{"compound": "FeO", "space_group": "P6_3/mmc, #194", "system": "parallel spin alignment", "method": "r2SCAN", "average DOS within approximately ±0.4 eV of the Fermi level [states/eV per atom]": 0.499, "spin polarization near the Fermi level [%]": -95.10, "maximum site-projected spin moment [μ_B]": 3.470, "experiment": "FeO (Fm-3m): ordered moment = 4.03 μB (for Fe, for the composition Fe₀.₉₉O, at 8 K, by neutron diffraction, on a powder)"}
{"compound": "Fe2Pt2Pd5", "space_group": "C2/m", "system": "spins alternating (110) planes", "method": "r2SCAN", "average DOS within approximately ±0.4 eV of the Fermi level [states/eV per atom]": 0.898, "maximum site-projected spin moment [μ_B]": 3.421}
{"compound": "ordered LaZnAl0.75In0.25", "space_group": "Pm, #6", "system": "uniaxial strain ε = -2.25% along [100]", "method": "HSE06", "average DOS within approximately ±0.4 eV of the Fermi level [states/eV per atom]": 0.439, "E(ε) − E(0) [meV per atom]": 3.461, "axial stress under uniaxial loading (tensile positive) [GPa]": -2.107}
{"compound": "RhBaSi", "space_group": "P2_13, #198", "system": "-3% biaxial strain parallel to (110), zero out-of-plane strain", "method": "r2SCAN", "average DOS within approximately ±0.4 eV of the Fermi level [states/eV per atom]": 0.651, "average in-plane stress (tensile positive) [GPa]": -5.436}
{"compound": "In3HgZn2Ba6", "space_group": "Immm, #71", "system": "sheared by +2.25% between the [010] and [100] axes", "method": "HSE06", "average DOS within approximately ±0.4 eV of the Fermi level [states/eV per atom]": 0.678, "E(ε) − E(0) [meV per atom]": 1.086, "shear stress [GPa]": 0.421}
{"compound": "Ta3Hf2V3C8", "space_group": "P2/m, #10", "method": "HSE06", "average DOS within approximately ±0.4 eV of the Fermi level [states/eV per atom]": 0.313}
{"compound": "MnFePtNi", "space_group": "Pmmm", "system": "at 3 GPa", "method": "TPSS", "average DOS within approximately ±0.4 eV of the Fermi level [states/eV per atom]": 0.808, "maximum site-projected spin moment [μ_B]": 3.216}
{"compound": "GaCr3C2", "space_group": "P6_3/mmc, #194", "method": "HSEsol", "average DOS within approximately ±0.4 eV of the Fermi level [states/eV per atom]": 0.414, "spin polarization near the Fermi level [%]": 48.68, "maximum site-projected spin moment [μ_B]": 2.183}
{"compound": "Ti6CuRhPt4", "space_group": "Cmmm", "method": "r2SCAN", "average DOS within approximately ±0.4 eV of the Fermi level [states/eV per atom]": 0.999, "E − E(I4/mmm ordering) [meV per atom]": -1.777}
{"compound": "TiIrSi", "space_group": "Pnma", "method": "PBEsol", "average DOS within approximately ±0.4 eV of the Fermi level [states/eV per atom]": 0.640, "Hill-averaged shear modulus GH [GPa]": 111.0, "VRH-averaged elastic modulus E [GPa]": 286.1, "VRH Poisson's ratio": 0.289, "isotropic aggregate VP [km s⁻¹]": 6.000, "S-wave velocity of the polycrystalline material [km s⁻¹]": 3.267}
{"compound": "CoCu3", "space_group": "Cmcm", "system": "spins up-up-down-down", "method": "HISS", "average DOS within approximately ±0.4 eV of the Fermi level [states/eV per atom]": 0.265, "maximum site-projected spin moment [μ_B]": 1.924}
{"compound": "GaMg2", "space_group": "P-62c, #190", "system": "external pressure of 8 GPa", "method": "LDA", "average DOS within approximately ±0.4 eV of the Fermi level [states/eV per atom]": 0.321}
{"compound": "Co3Al3Ti2", "space_group": "R-3m, #166", "method": "BEEF-vdW", "remark": "doubtful: the average over energy may be far from the value at the Fermi level itself, and can even change the other way", "average DOS within approximately ±0.4 eV of the Fermi level [states/eV per atom]": 0.791}
{"compound": "Fe2TeS6", "space_group": "P4_2/mnm, #136", "method": "AM05", "average DOS within approximately ±0.4 eV of the Fermi level [states/eV per atom]": 0.706, "spin polarization near the Fermi level [%]": -14.93, "maximum site-projected spin moment [μ_B]": 2.035}
{"compound": "La2Co2PbGe3Si2", "space_group": "Cm", "method": "PBEsol", "average DOS within approximately ±0.4 eV of the Fermi level [states/eV per atom]": 0.382, "E − E(C2 ordering) [meV per atom]": -1.447}
{"compound": "ordered Ga2Si0.75Ge0.25O", "space_group": "C2, #5", "system": "(100) biaxial strain, ε = -3%", "method": "r2SCAN", "average DOS within approximately ±0.4 eV of the Fermi level [states/eV per atom]": 0.055, "E(ε) − E(0) [meV per atom]": 17.56, "average in-plane stress (tensile positive) [GPa]": -5.668}
{"compound": "W5Si3", "space_group": "I4/mcm", "system": "at 12 GPa", "method": "r²SCAN+SOC", "average DOS within approximately ±0.4 eV of the Fermi level [states/eV per atom]": 0.505}
{"compound": "InSb4Te7", "space_group": "P-3m1, #164", "system": "(0001) biaxial strain, ε = -1.6%", "method": "OFR2", "average DOS within approximately ±0.4 eV of the Fermi level [states/eV per atom]": 0.238}
{"compound": "RhCaAs", "space_group": "P2_13, #198", "method": "WC", "average DOS within approximately ±0.4 eV of the Fermi level [states/eV per atom]": 0.360}
{"compound": "Ru7Si2O12", "space_group": "C2/c", "method": "vdW-DF-cx", "average DOS within approximately ±0.4 eV of the Fermi level [states/eV per atom]": 0.629}
{"compound": "Lu2Br5", "space_group": "P2_1/m, #11", "method": "OFR2", "remark": "doubtful: the average over energy may be far from the value at the Fermi level itself, and can even change the other way", "average DOS within approximately ±0.4 eV of the Fermi level [states/eV per atom]": 0.366}
{"compound": "YLaBa8N10", "space_group": "P4, #75", "method": "r2SCAN", "average DOS within approximately ±0.4 eV of the Fermi level [states/eV per atom]": 0.980}
{"compound": "SrLaZn2Si2", "space_group": "Pmma", "method": "PBEsol", "average DOS within approximately ±0.4 eV of the Fermi level [states/eV per atom]": 0.509}
{"compound": "FeTaN4", "space_group": "P2_12_12, #18", "system": "constrained to the FeRuN4 lattice", "method": "HSEsol", "average DOS within approximately ±0.4 eV of the Fermi level [states/eV per atom]": 0.238}
{"compound": "Mo4WSi3", "space_group": "I4/mcm, #140", "system": "sheared by +2.25% between the [100] and [001] axes", "method": "PBEsol", "average DOS within approximately ±0.4 eV of the Fermi level [states/eV per atom]": 0.658, "E(ε) − E(0) [meV per atom]": 2.443, "shear stress [GPa]": 2.472}
{"compound": "ordered In0.625Ga0.375As", "space_group": "C2/m, #12", "method": "r2SCAN", "remark": "doubtful", "average DOS within approximately ±0.4 eV of the Fermi level [states/eV per atom]": 0.458}
{"compound": "WTiSi2C4", "space_group": "P3m1", "system": "P3m1 order with 30% unlike pairs", "method": "r2SCAN", "remark": "doubtful: the average over energy may be far from the value at the Fermi level itself, and can even change the other way", "average DOS within approximately ±0.4 eV of the Fermi level [states/eV per atom]": 0.304}
{"compound": "CdAu2GeTe4", "space_group": "Pmm2, #25", "method": "LDA", "average DOS within approximately ±0.4 eV of the Fermi level [states/eV per atom]": 0.370}
{"compound": "AuAgRh2Ba4N2", "space_group": "I4/mmm, #139", "method": "r²SCAN+SOC", "average DOS within approximately ±0.4 eV of the Fermi level [states/eV per atom]": 0.405}
{"compound": "Ta11NbCr4", "space_group": "Pm-3m", "system": "+1% uniaxial strain along [111]", "method": "r2SCAN", "average DOS within approximately ±0.4 eV of the Fermi level [states/eV per atom]": 1.190, "E(ε) − E(0) [meV per atom]": 0.473, "axial stress under uniaxial loading (tensile positive) [GPa]": 0.985}
{"compound": "4Hb-TaS2", "space_group": "P6_3/mmc, #194", "system": "uniaxial strain ε = +1.5% along [1-100]", "method": "r²SCAN+rVV10", "average DOS within approximately ±0.4 eV of the Fermi level [states/eV per atom]": 0.511}
{"compound": "C24H12Cl4N4O2S8", "space_group": "P-1, #2", "system": "external pressure of 2 GPa", "method": "HSE06+D3(BJ)", "average DOS within approximately ±0.4 eV of the Fermi level [states/eV per atom]": 0.056}